MgZn$_4$S$_5$ (space group R3m), (0001)-plane biaxial strain: +3% | PET-OMAD-S (machine-learned potential) | mean atomic volume 20.7 Å³/atom
Li$_2$MnO$_2$ (space group P$\bar{3}$m1) | PBEsol | mean atomic volume 9.1 Å³/atom; vs expt.: volume 9.38 Å³/atom (diffraction)
Si2CGe (space group Cm), -1% biaxial strain in the (001) plane | CHGNet 0.3.0 (machine-learned potential) (remark: doubtful: it relaxed to a cell whose proportions differ from the given one's by over 8%) | mean atomic volume 14.7 Å³/atom
Hf$_2$TiNbN$_4$ (space group Cmmm) | PET-MAD-S 1.6 (machine-learned potential) | mean atomic volume 10.9 Å³/atom
Re$_2$Si (space group P6$_3$/mmc) | MACE-MPA-0 (machine-learned potential) | mean atomic volume 13.9 Å³/atom
InGaAlP$_3$ (space group P3m1) | PBE | mean atomic volume 22.8 Å³/atom
Ti$_3$CN$_2$ (space group P$\bar{3}$m1), (11$\bar{2}$0)-plane biaxial strain: +0.5% | PBE | mean atomic volume 9.8 Å³/atom
Pb2Zr2N3I3 (space group Pmm2) | PBE | mean atomic volume 28.3 Å³/atom
alpha-quartz SiO2 (space group P3121), -2% biaxial strain in the (0001) plane | PBE+D3(BJ) | mean atomic volume 12.2 Å³/atom; vs expt.: unstrained SiO2 (P3221): volume 12.56 Å³/atom (diffraction)
Ga3AlN2As2 (space group P3m1), at 7.5 GPa | PET-MAD-S 1.6 (machine-learned potential) | mean atomic volume 15.5 Å³/atom
W$_3$Ag (space group Cmmm), under 4.5 GPa pressure | r²SCAN | mean atomic volume 15.9 Å³/atom
Cd$_2$Zn$_3$SeTe$_4$ (space group R3m) | Stillinger-Weber (force field) | mean atomic volume 29.3 Å³/atom
CrMnSe2 (space group Imm2) | MACE-MPA-0 (machine-learned potential) | mean atomic volume 19.4 Å³/atom
2H-WSSe | PBE+D3(BJ) | mean atomic volume 18.5 Å³/atom
CdI2-type hafnium diselenide, (0001)-plane biaxial strain: -1% | PET-MAD-S 1.6+D3(BJ) (machine-learned potential) | mean atomic volume 24.7 Å³/atom
NaMgF3 (space group Cmcm), started as Cmc21 | r²SCAN+rVV10 | mean atomic volume 10.7 Å³/atom; vs expt.: NaMgF3 (Pnma): volume 11.15 Å³/atom (25 K, diffraction)
HfNbVIrO$_8$ (space group Pmmm) | PBEsol | mean atomic volume 11.1 Å³/atom
BaSrHfNbO$_6$ (space group F$\bar{4}$3m) | PBE | mean atomic volume 14.1 Å³/atom
WTa$_3$O$_8$ (space group Pmmm), [100] axis strained uniaxially by -1.6% | PET-MAD-S 1.6 (machine-learned potential) | mean atomic volume 11.4 Å³/atom
stannous oxide (space group Pmn2$_1$) | optB88-vdW | mean atomic volume 20.8 Å³/atom; vs expt.: SnO (P4/nmm): volume 18.13 Å³/atom (296 K, diffraction)
sulvanite-type Cu3TaS4 (space group P-43m) | r²SCAN+rVV10 | mean atomic volume 20.2 Å³/atom
Ba$_4$Co$_2$P$_3$Cl$_3$ (space group C2/m) | PBEsol | mean atomic volume 28.0 Å³/atom
InGa$_2$Sb$_3$ (space group I$\bar{4}$m2) | PBEsol | mean atomic volume 30.5 Å³/atom
strontium stannate (space group P4/mbm) | MACE-MPA-0+D3(BJ) (machine-learned potential) | mean atomic volume 13.5 Å³/atom; vs expt.: SrSnO3 (Pnma): volume 13.13 Å³/atom (diffraction)
InGa$_2$AlP$_4$ (space group P$\bar{4}$m2) | BLYP | mean atomic volume 23.7 Å³/atom
hcp Zn (space group P63/mmc) | MACE-MPA-0 (machine-learned potential) | mean atomic volume 15.2 Å³/atom; vs expt.: volume 15.21 Å³/atom (diffraction)
Zr$_3$Nb$_2$C$_5$ (space group I4/mmm), under 5 GPa pressure | PET-MAD-S 1.6 (machine-learned potential) | mean atomic volume 12.0 Å³/atom
Al2AsSb (space group R3m), +2% uniaxial strain along [11-20] | PBEsol | mean atomic volume 26.3 Å³/atom
In2AlAs3 (space group P3m1) | r²SCAN | mean atomic volume 26.5 Å³/atom
rubidium hexachlorotellurate (space group Fm$\bar{3}$m), under 1 GPa pressure | PBEsol | mean atomic volume 27.6 Å³/atom; vs expt.: Rb2TeCl6 (Fm-3m) at ambient pressure: volume 29.77 Å³/atom (diffraction)
In4Ga3As7 (space group R3m) | MACE-MPA-0 (machine-learned potential) | mean atomic volume 27.2 Å³/atom
GeSiCSn (space group P3m1) | LDA | mean atomic volume 17.7 Å³/atom